{"formula": "GaInN₂ (gallium indium nitride)", "sg": "Pmn2₁", "experiment": "In0.5Ga0.5N (alloy, wurtzite, P63mc): band gap 1.75 eV (film, 295 K, optical absorption)", "xc": "TPSSh", "calculated band gap [eV]": 0.9}
{"formula": "Li₂ReBr₆ (lithium rhenium bromide)", "sg": "R3̄", "xc": "optB86b-vdW", "remark": "not the ground state", "net magnetic moment [μB per atom]": 0.3}
{"formula": "MgBr2", "sg": "P63mc", "xc": "r2SCAN+D3(BJ)", "volume [Å³ per atom]": 26}
{"formula": "Ba2 I2 Te1", "sg": "R3̄m", "xc": "r2SCAN+rVV10", "hole mass (harmonic mean over directions) [m_e]": 0.822}
{"formula": "ZrN (zirconium nitride)", "sg": "P6̄2m", "experiment": "ZrN (Fm-3m): volume 11.99 Å³/atom (diffraction)", "xc": "PBEsol", "volume [Å³ per atom]": 13}
{"formula": "MgCdGe2As4", "sg": "I-4", "case": "at 2 GPa", "xc": "r²SCAN", "remark": "without LO-TO splitting", "highest zone-center phonon frequency [cm⁻¹]": 309}
{"formula": "SrMgTe₂ (strontium magnesium telluride)", "sg": "R3̄m", "xc": "PBEsol", "static dielectric constant": 15}
{"formula": "ScTi₂TaO₈ (scandium titanium tantalum oxide)", "sg": "I4̄m2", "xc": "PBEsol", "static dielectric constant": 35}